Al₂Ga₂O₈Si [No. 8] | r²SCAN | lattice constant a 12.06 Å | lattice constant b 2.901 Å | lattice constant c 9.187 Å | β of the conventional cell 125.9 °
O₂PbSn [No. 11] | rev-vdW-DF2 | lattice constant a 4.976 Å | lattice constant b 3.969 Å | lattice constant c 7.797 Å | density 7.720 g/cm³ | mean distance to the nearest neighbour 2.229 Å | β of the conventional cell 91.16 °
SiTe₂ [No. 164] | PBE+D3(BJ) | lattice constant a 3.747 Å | lattice constant c 6.489 Å | density 5.963 g/cm³ | mean distance to the nearest neighbour 2.714 Å | mean spacing of the layers 6.489 Å; vs expt.: SiTe2 (CdI2 type, P-3m1): density 4.39 g/cm³ (pycnometry)
Al₃CuPt [No. 156] | PBEsol | lattice constant a 4.198 Å | lattice constant c 5.029 Å | density 7.347 g/cm³ | mean distance to the nearest neighbour 2.478 Å | shortest distance between two atoms 2.447 Å
Ge₄Sn [No. 12] | PBE | lattice constant a 13.92 Å | lattice constant b 4.203 Å | lattice constant c 10.28 Å | density 5.182 g/cm³ | mean distance to the nearest neighbour 2.533 Å | β of the conventional cell 119.2 °
HfN₂Zr [No. 187] | LDA | lattice constant a 3.122 Å | lattice constant c 5.380 Å | density 10.89 g/cm³ | mean distance to the nearest neighbour 2.243 Å | shortest distance between two atoms 2.237 Å
HfTe₆VZr [No. 8] | PBE+D3(BJ) | lattice constant a 14.61 Å | lattice constant b 3.785 Å | lattice constant c 9.268 Å | density 7.407 g/cm³ | mean distance to the nearest neighbour 2.797 Å | β of the conventional cell 108.2 °
TiGeO4 [Cmmm] | PBEsol | lattice constant a 6.403 Å | lattice constant b 6.429 Å | lattice constant c 2.894 Å
MgS₄Zn₃ [No. 25], P replacing S (P_S) (next to 2 Mg and 2 Zn), biaxial ε∥ = +3% on (001), 25% P | PBE | lattice constant a 4.009 Å | lattice constant b 8.027 Å | lattice constant c 5.404 Å | mean distance from the doped site to its 4 nearest neighbours 2.478 Å | change in volume per atom 1.969 %
MoSi₈TiZr₂ [No. 3] | PBE | lattice constant a 6.082 Å | lattice constant b 4.916 Å | lattice constant c 6.103 Å | density 5.017 g/cm³ | mean distance to the nearest neighbour 2.564 Å | β of the conventional cell 92.07 °
GeHfSi₃Ti [No. 5] | LDA | lattice constant a 4.910 Å | lattice constant b 8.408 Å | lattice constant c 4.987 Å | density 7.094 g/cm³ | mean distance to the nearest neighbour 2.579 Å | β of the conventional cell 119.4 °
MoSeTe [No. 164] | rev-vdW-DF2 | lattice constant a 3.418 Å | lattice constant c 13.56 Å | density 7.323 g/cm³ | mean distance to the nearest neighbour 2.610 Å | mean spacing of the layers 6.780 Å
MoS₃SeTa [No. 156], P replacing S (P_S) (site 1 of 3), 1 of 12 replaced | rev-vdW-DF2 | lattice constant a 3.278 Å | lattice constant c 12.45 Å | mean distance from the doped site to its 3 nearest neighbours 2.442 Å | change in volume per atom 0.091 %
AlGaSb₂ [No. 160], Zn replacing Ga (Zn_Ga), 1 of 7 replaced | LDA | lattice constant a 4.296 Å | lattice constant c 21.14 Å | mean distance from the doped site to its 4 nearest neighbours 2.589 Å | change in volume per atom -0.418 %
Ga₂In₃Sb₅ [No. 8], Si replacing Ga (Si_Ga) (site 1 of 2), 1 of 6 replaced | r²SCAN | lattice constant a 14.94 Å | lattice constant b 4.537 Å | lattice constant c 11.08 Å | mean distance from the doped site to its 4 nearest neighbours 2.652 Å | change in volume per atom 0.563 %
As₂CoNiSr [No. 119] | PBE | lattice constant a 4.028 Å | lattice constant c 11.41 Å | density 6.368 g/cm³ | mean distance to the nearest neighbour 2.542 Å | shortest distance between two atoms 2.358 Å
Cd₂SeTe [No. 115], Sb replacing Te (Sb_Te), 25% Sb-doped | PBEsol | lattice constant a 4.364 Å | lattice constant c 6.510 Å | mean distance from the doped site to its 4 nearest neighbours 2.749 Å | change in volume per atom -0.491 %
Si-I, C at a substitutional site (C_Si), 1.85% C-doped | PBE | lattice constant a 5.429 Å | mean distance from the doped site to its 4 nearest neighbours 2.040 Å | change in volume per atom -2.182 %
Al₂InN₃ [No. 36], C replacing N (C_N) (3-fold site), 5.56% C-doped | PBE | lattice constant a 9.871 Å | lattice constant b 5.644 Å | lattice constant c 5.289 Å | mean distance from the doped site to its 3 nearest neighbours 1.984 Å | change in volume per atom 0.954 %
Cr₃Se₄ [No. 12] | PBEsol | lattice constant a 12.94 Å | lattice constant b 3.591 Å | lattice constant c 6.302 Å | density 6.022 g/cm³ | mean distance to the nearest neighbour 2.496 Å | β of the conventional cell 117.3 °; vs expt.: b = 3.607 Å (diffraction, on the paper's own axes), density 5.818 g/cm³ (monoclinic, NiAs-related, X-ray density, X-ray diffraction)
Mo₂Ta₃W [No. 38] | r²SCAN | lattice constant a 4.632 Å | lattice constant b 3.211 Å | lattice constant c 13.52 Å | density 15.17 g/cm³ | mean distance to the nearest neighbour 2.724 Å | shortest distance between two atoms 2.700 Å
LuO₆ScY₂ [No. 156], Sr replacing Y (Sr_Y) (site 2 of 2), 1 of 8 replaced | PBE | lattice constant a 3.611 Å | lattice constant c 11.63 Å | mean distance from the doped site to its 7 nearest neighbours 2.550 Å | change in volume per atom 1.976 %
CTi₂ [No. 227], B replacing C (B_C), 25% B-doped | r²SCAN | lattice constant a 8.691 Å | mean distance from the doped site to its 6 nearest neighbours 2.162 Å | change in volume per atom 2.195 %
PtNi2Si3 [P-4m2] | LDA | lattice constant a 3.757 Å | lattice constant c 5.657 Å | density 8.252 g/cm³ | mean distance to the nearest neighbour 2.318 Å | mean distance from Pt to its 10 nearest neighbours 2.617 Å